First-principles data

When CaRuCuSi₂ in I4̄m2, no. 119 (biaxial ε∥ = -1%, (001) plane) is calculated with r2SCAN meta-GGA (remark: doubtful), the E_strained − E_unstrained is 1.959 meV per atom. We ran GGA-PBEsol on MnFe₂CoNi in P4mm, no. 99 (remark: doubtful) and found that its mean atomic volume is 11 Å^3/atom. We ran r2SCAN meta-GGA on NbRu₂Cu₃Al₂ in P3m1, no. 156 and found that its density ρ is 7.903 g/cc, its nearest-neighbor distance averaged over all atoms is 2.499 angstrom, its cell parameter a is 4.092 angstrom, its unit-cell edge length c is 7.821 angstrom and its average nearest-neighbor distance at the 11-coordinate Ru site is 2.698 angstrom. We ran r2SCAN meta-GGA on Ca2Pd2Sn3Pb in Cm and found that its average DOS within approximately ±0.2 eV of the Fermi level is 0.344 states/eV per atom. When ordered Cd₀.₂₅Zn₀.₇₅O in R3̄m, no. 166 is calculated with r²SCAN+D4 (remark: doubtful), the mh* (harmonic average over directions) is 0.786 m_0. When C₁₄H₆Br₂O₂ in P1̄, no. 2 (at p = 4 GPa) is calculated with optB86b-vdW, the calculated smallest valence-to-conduction band gap at the same k-point is 1.001 eV. When KPF₆ (potassium hexafluorophosphate) in R3̄, no. 148 (under +1.8% shear between [0001] and [112̄0]) is calculated with GW (G0W0 from r²SCAN) (remark: doubtful: the cell may not be fully relaxed), the calculated energy gap is 12.7 eV. When Hf₃Ga₂ in P4/mbm, no. 127 (biaxial ε∥ = +1%, (001) plane) is calculated with GGA-PBEsol, the average DOS within approximately ±0.2 eV of the Fermi level is 1.022 states/eV per atom, the E_strained − E_unstrained is 1.335 meV per atom and the average in-plane stress (tensile positive) is 0.876 GPa. When CoPd₃ in Pmmn, no. 59 (moments aligned in the same direction) is calculated with AM05, the average DOS within approximately ±0.4 eV of the Fermi level is 1.308 states/eV per atom, the spin polarization around the Fermi energy is -62.88 % and the highest spin moment of any atom is 2.173 μB. In the lab, CoPd3 (alloy, Fm-3m) shows an ordered moment of 2 μB (for Co, neutron diffuse scattering). We ran EAM (force field) on Zr3Co2Cu in P4/mmm and found that its mean atomic volume is 16 Å^3/atom. When Mo₇Co in Im3̄m, no. 229 is calculated with r²SCAN+rVV10, the mean atomic volume is 15 Å^3/atom. When Ga₂YB₂N₅ in R3m, no. 160 is calculated with r2SCAN meta-GGA, the density ρ is 5.149 g/cc, the nearest-neighbor distance averaged over all atoms is 1.748 angstrom, the cell parameter a is 3.060 angstrom, the unit-cell edge length c is 38.19 angstrom and the average nearest-neighbor distance at the 4-coordinate Y site is 2.146 angstrom.